compound; symmetry; system; experimental value; theory; remark; result
wurtzite gallium(III) antimonide(10-10) surface; -; d_slab = 3.8 Å; GaSb (P63mc): band gap 0.84 eV (nanostructure, monochromated valence EELS onset); revPBE; -; calculated Eg^dir 1.684 eV
monoclinic ordered Sc0.75In0.25N; No. 11; -; -; PET-OMat-S (machine-learned potential); -; formation energy per atom -1.39 eV/atom
trigonal TaNbC; No. 156; neutral tantalum interstitial, 27-atom simulation cell; -; DFT-r2SCAN; -; mean density of states in a window of roughly ±0.4 eV centred on EF 0.346 states/eV per atom
trigonal ordered CdS0.5Se0.5(11-20) surface; No. 156; d_slab = 6.4 Å; -; DFT-PBE; -; surface energy per unit area 0.28 J m-2
trigonal Mg5CdTe5Se; No. 157; -; -; PET-OMat-S (machine-learned potential); -; "elastic constant C44 11.21 GPa; highest zone-center phonon frequency of the computed cell 257.1 cm⁻¹; energy relative to the composition-weighted average of Cd6Te5Se and Mg6Te5Se in their P31m forms 4.130 meV per atom; Hill-averaged Poisson ratio 0.342; longitudinal wave velocity of the polycrystalline aggregate 3.691 km/s; transverse sound velocity vt of the polycrystalline aggregate 1.811 km/s"
trigonal ordered Ga0.5Al0.5N; No. 156; -; -; PBE+D3(BJ); -; atomic volume 11.0 Å3/atom
anatase-type ZrO2; I41/amd; (110) surface, 4.2 Å film; ZrO2 (phase not stated): band gap 5.8 eV (gate oxide); HSE06@PBE; -; calculated energy gap 4.73 eV
monoclinic ordered Ga0.5Al1.5O3; No. 8; neutral vacancy on the aluminum sublattice (site 3 of 3), 30-atom cell, μi = μi(pure element); -; PBEsol+D3; doubtful: it includes the strain energy of another functional's geometry; formation energy 12.73 eV
rock-salt hafnium(IV) carbide; -; tungsten dopant on a hafnium site, on 1 of 16 sublattice sites; -; TPSS; doubtful: it includes the strain energy of another functional's geometry; energy of substitution 1.97 eV
tetragonal CuCoAl2; No. 123; neutral antisite copper on the aluminum sublattice, 32-atom cell, μi = μi(pure element); -; optB88-vdW; doubtful: it includes the strain energy of another functional's geometry; formation energy 0.75 eV
trigonal Mg2FeClBr5; No. 156; -; -; rVV10; -; "mean density of states in a window of roughly ±0.4 eV centred on EF 0.282 states/eV per atom; spin polarization near EF -99.05 %; highest spin magnetic moment among all atomic sites 3.474 Bohr magnetons"
trigonal ordered Cd0.5Zn0.5Te; No. 156; neutral vacancy on the tellurium sublattice (next to 3 Cd and 1 Zn), 36-atom cell, μi = μi(pure element); -; optB88-vdW; doubtful: it includes the strain energy of another functional's geometry; formation energy 1.71 eV